trigonal ZnPbO2 [P-3m1] by r2SCAN => magnetic moment 0.0 μB per atom
tetragonal TaGa4Zn8Sb3N16 [P-4] by r2SCAN => formation energy -0.3 eV per atom
hexagonal NiVSi [P-62m] by r2SCAN => magnetic moment 0.0 μB per atom
trigonal Bi26InMg32(0001) [P-31m], slab: large by r2SCAN => adsorption energy of Cl by r2SCAN -1.25 eV
monoclinic SnTe5 [P2/m] by r²SCAN+rVV10 => elongation of the equilibrium shape 1.05, flatness of the equilibrium shape 1.21, share of the equilibrium shape on its main form of face 23 %, mean surface energy of the equilibrium shape 0.30 J/m², formation energy of a 5 nm particle 0.022 eV per atom, sphericity of the equilibrium shape 0.93
Ti2RuIr2GeSi [I212121] by r2SCAN => electronic permittivity by r2SCAN 24.51
monoclinic MoV4Ni2O15(001) [C2/m] by r²SCAN+rVV10 => semilocal ionisation energy 8.80 eV, semilocal electron affinity 6.97 eV
cubic ZnIrHf2(210) [Fm-3m] by r2SCAN => surface energy 1.7 J/m²
orthorhombic AgYF4 [Pnma] by derived from HSE06, and from the study of self-trapping (r²SCAN, with the carrier's self-interaction removed), with any spin-orbit correction => calculated band gap, with any spin-orbit shift, less the depth of the self-trapped hole's level 1.17 eV
cubic TaKO3 by r²SCAN+rVV10 => volume 13 Å³ per atom; vs experimental value: volume = 12.69 Å³/atom (298 K, diffraction)
tetragonal PbCoHf2 [P4/nmm] by r2SCAN (remark: the magnetic order is undecided) => magnetic moment 0.0 μB per atom
Tl3BiO3 [P-1] by HSE06 => calculated band gap 1.8 eV
LuHf2Pt3Sn2Bi [C2221], (310) surface by r2SCAN => surface energy 1.6 J/m²
monoclinic Tl3Pd5 [C2/c] by r2SCAN => magnetic moment 0.0 μB per atom
BaSrGe2 [Pmmn] by r2SCAN => volume 31 Å³ per atom
monoclinic Sc7GaAs8O32(111) [C2/m] by r2SCAN => surface energy 0.7 J/m²